Compound & Symmetry & System & Functional & Remark & Result & experimental value \\
\hline
BaCaSn$_{2}$O$_{6}$ & Amm2, #38 & - & PBEsol & doubtful & reciprocal of the direction-averaged inverse hole effective mass 1.379 mₑ & - \\
ordered In$_{0.5}$Ga$_{0.5}$N & R3m, #160 & - & PBE & - & lowest zone-centre optic mode frequency (negative when imaginary) 102.9 cm-1 & - \\
ScFe$_{6}$Al$_{6}$ & Immm, #71 & - & PBE & - & net magnetization 0.76 μB per atom & - \\
Ta2IrCo5 & Amm2 & -2.4% biaxial strain in the (010) plane & MACE-MPA-0 (machine-learned potential) & - & cell volume per atom 12.4 Å³ per atom & - \\
ordered Zr$_{0.5}$Ti$_{0.5}$Si$_{2}$ & F222, #22 & +1.6% (010) biaxial strain & optB86b-vdW & - & cell volume per atom 15.8 Å³ per atom & - \\
LaFeO3 & R-3c & at 4 GPa & SCAN & - & density of states N(E) averaged over approximately E$_{F}$ ± 0.2 eV 0.325 states/eV per atom; degree of spin polarisation around E$_{F}$ -36.48 %; largest on-site spin moment 3.538 μB & LaFeO3 (orthorhombic perovskite, Pnma) at ambient pressure: ordered moment 4.6 μB (for Fe) \\
TiWAl$_{2}$ & Pmmm, #47 & under +2.25% shear between [001] and [010] & r2SCAN & - & density of states N(E) averaged over approximately E$_{F}$ ± 0.2 eV 0.462 states/eV per atom; average band velocity magnitude at E$_{F}$ 4.555 10⁵ m/s; strain energy E$_{s}$ 3.046 meV per atom; shear stress component 2.790 GPa & - \\
Ga4TeSeS2 & P3m1 & - & PBE+D3(BJ) & - & lowest zone-centre optic mode frequency (negative when imaginary) 23.43 cm-1 & - \\
C11b molybdenum disilicide & - & +2% (110) biaxial strain & optB86b-vdW & - & density of states N(E) averaged over approximately E$_{F}$ ± 0.2 eV 0.097 states/eV per atom & - \\
ordered Sn$_{0.2}$Si$_{0.8}$C & R3m, #160 & +1.5% (0001) biaxial strain & MACE-MPA-0+D3(BJ) (machine-learned potential) & - & cell volume per atom 11.7 Å³ per atom & - \\
TiSi$_{3}$O$_{8}$ & C2/m, #12 & +0.75% (010) biaxial strain & rigid-ion Morse (force field) & - & cell volume per atom 8.9 Å³ per atom & - \\
FeCoPd & P3m1, #156 & - & EAM (force field) & without LO-TO splitting & top zone-centre optical mode 260 cm-1 & - \\
ordered Ge$_{1.5}$Si$_{1.5}$N$_{4}$ & R$\bar{3}$m, #166 & +3.6% strain along the [1$\bar{1}$00] axis, no transverse cell relaxation & PBEsol & doubtful & strain energy E$_{s}$ 20.16 meV per atom & - \\
Li2MnO2F & Cc & -1% biaxial strain in the (001) plane & CHGNet 0.3.0 (machine-learned potential) & - & cell volume per atom 9.2 Å³ per atom & - \\
Sc2MgCdAl2O8 & Pm & on the lattice of Sc2MgCdGa2O8 & PBEsol & - & calculated bandgap 2.70 eV & - \\
Rb3Cl2Br & P-3m1 & - & PBEsol & - & mean electronic dielectric constant ε$_{∞}$ 2.701; isotropically averaged refractive index n(λ → ∞) 1.643; birefringence (n$_{e}$ − n$_{o}$) 0.000 & - \\
LiO$_{4}$I & - & sheet & PBE0@PBE & - & calculated minimum direct band gap 5.901 eV & - \\
rhombohedral Fe2BiTiO6 & R3 & under uniaxial strain of -0.75% in the [0001] direction & PBEsol & not the ground state & lattice parameter a 5.306 angstrom; c-axis lattice parameter 14.08 angstrom; crystallographic density D$_{x}$ 6.741 g/cm^3; average nearest-neighbor distance 1.981 angstrom; smallest first-neighbour distance of iron 1.948 angstrom; longest Fe–X distance (X = first-shell neighbor) 2.174 angstrom & - \\
fcc rhodium & - & P = 10 GPa & PBE+SOC & - & density of states N(E) averaged over approximately E$_{F}$ ± 0.2 eV 1.316 states/eV per atom; average band velocity magnitude at E$_{F}$ 5.924 10⁵ m/s & - \\
Ru2PtNiGe4 & Pm & - & PBEsol & - & ΔE$_{f}$ -0.35 eV/atom & - \\
orthorhombic Sn2AsBr & Amm2 & P = 1 GPa & r2SCAN+rVV10 & doubtful & density of states N(E) averaged over approximately E$_{F}$ ± 0.2 eV 0.106 states/eV per atom & - \\
Cs$_{2}$AgCoF$_{6}$ & Fm$\bar{3}$m, #225 & - & MACE-MPA-0 (machine-learned potential) & - & cell volume per atom 18.0 Å³ per atom & - \\
4H-Ag & P63/mmc & started as P63/mmc & PBEsol & doubtful: it includes the strain energy of another functional's geometry & total energy with respect to the face-centered cubic phase 4.45 meV per atom & - \\
ScInSi2O7 & C2 & +3% uniaxial strain along [010], other dimensions held & PBE & - & strain energy E$_{s}$ 6.840 meV per atom; σ (uniaxial, tension positive) 6.289 GPa & - \\